Computed values

| Compound | Symmetry | Case | experimental value | Functional | Remark | Top optical phonon [cm⁻¹] |
|---|---|---|---|---|---|---|
| CaSb₂SnO₆ | R3, rhombohedral | sheared by +0.75% between the [11̄00] and [0001] axes | - | r²SCAN | without LO-TO splitting | 718 |
| Bi₃AgO₆ | P2/m, monoclinic | - | - | MACE-MPA-0 (machine-learned potential) | without LO-TO splitting | 522 |
| GaAl₃InCuO₈ | R3m, rhombohedral | -1% equibiaxial strain in (0001) | - | r²SCAN | without LO-TO splitting | 794 |
| Cd₃ScLuLa | I4/mmm, tetragonal | - | - | GGA-PBEsol | without LO-TO splitting | 179 |
| CuNa₂As | Cmcm, orthorhombic | -2% [001] uniaxial strain | - | GGA-PBEsol | without LO-TO splitting | 301 |
| GaGe₂SbSe₅ | P3m1, trigonal | - | - | r2SCAN+rVV10 | without LO-TO splitting | 248 |
| Zr2Ni2GeSi | P4mm | - | - | GGA-PBEsol | without LO-TO splitting | 373 |
| SnHfPb₂O₆ | R3, rhombohedral | - | - | GGA-PBEsol | without LO-TO splitting | 633 |
| CrB-type tantalum monoboride | - | - | - | r²SCAN | without LO-TO splitting | 605 |
| Sc2B | P-3m1 | on the lattice of Sc2C | - | r2SCAN+D3(BJ) | without LO-TO splitting | 559 |
| SnLiCa | I4/mmm, tetragonal | - | - | PET-OMAD-S (machine-learned potential) | without LO-TO splitting | 418 |
| GaZn₂Nb | P4/mmm, tetragonal | -2.25% uniaxial deformation along [100], cell otherwise fixed | - | HSE | without LO-TO splitting | 264 |
| NaLi2PBr6 | R-3 | - | - | GGA-PBEsol | without LO-TO splitting | 347 |
| BaSrS2O6 | R-3 | - | - | GGA-PBEsol | without LO-TO splitting | 936 |
| NaBeAs | P-6m2 | - | - | HSE | without LO-TO splitting | 598 |
| AlZr₂Ag | P4/mmm, tetragonal | - | - | r²SCAN | without LO-TO splitting | 302 |
| CoNbSi | F4̄3m, cubic | +3% [111] uniaxial strain | - | GGA-PBEsol | without LO-TO splitting | 338 |
| Ti2NbAl3 | P-3m1 | - | - | GGA-PBEsol | without LO-TO splitting | 344 |
| Nb2W5 | R-3m | +1% biaxial strain in the (0001) plane, other dimensions held | - | GGA-PBEsol | without LO-TO splitting | 238 |
| BiNbO₄ (bismuth niobate) | Cmc2₁, orthorhombic | - | BiNbO4 (Pnna): highest zone-centre phonon = 894 cm⁻¹ (powder, Raman scattering at room temperature) | GGA-PBEsol | without LO-TO splitting | 857 |
| ZnCd₃S₃Te | P3m1, trigonal | +1.5% equibiaxial strain in (0001) | - | PET-OMat-S (machine-learned potential) | without LO-TO splitting | 298 |
| NaCdIrH6 | F-43m | at 7.5 GPa | - | HISS+SOC | without LO-TO splitting | 2232 |
| BaZnTe2O7 | Ama2 | -3% biaxial strain in the (001) plane, other dimensions held | - | GGA-PBEsol | without LO-TO splitting | 796 |
| SrNiAgZn2 | Cmcm | - | - | MACE-MPA-0 (machine-learned potential) | without LO-TO splitting | 186 |
| PbCuAsO₄ | P1̄, triclinic | -0.75% equibiaxial strain in (001) | - | GGA-PBEsol | without LO-TO splitting | 796 |
| SnNi₄Gd | Cmmm, orthorhombic | - | - | PET-OMat-S (machine-learned potential) | without LO-TO splitting | 296 |
| BaMgBiF | P4/nmm | +2% biaxial strain in the (001) plane | - | GGA-PBEsol | without LO-TO splitting | 260 |
| Sn₄AuAgCa₆ | I4/mmm, tetragonal | - | - | HSE | without LO-TO splitting | 207 |
| Ag2CuAl3 | Pm | - | - | PET-OMat-S (machine-learned potential) | without LO-TO splitting | 335 |
| Zn₂SnO₄ (zinc orthostannate) | Cmmm, orthorhombic | - | Zn2SnO4 (inverse spinel, Fd-3m): highest zone-centre phonon = 667 cm⁻¹ (ceramic, 300 K, Raman spectroscopy) | r²SCAN | without LO-TO splitting | 660 |
| HfAuLi2 | F-43m | - | - | HSE | without LO-TO splitting | 396 |
| SnTi₄GeAs₂Te₄ | I4̄2m, tetragonal | P = 1.5 GPa | - | rVV10 | without LO-TO splitting | 252 |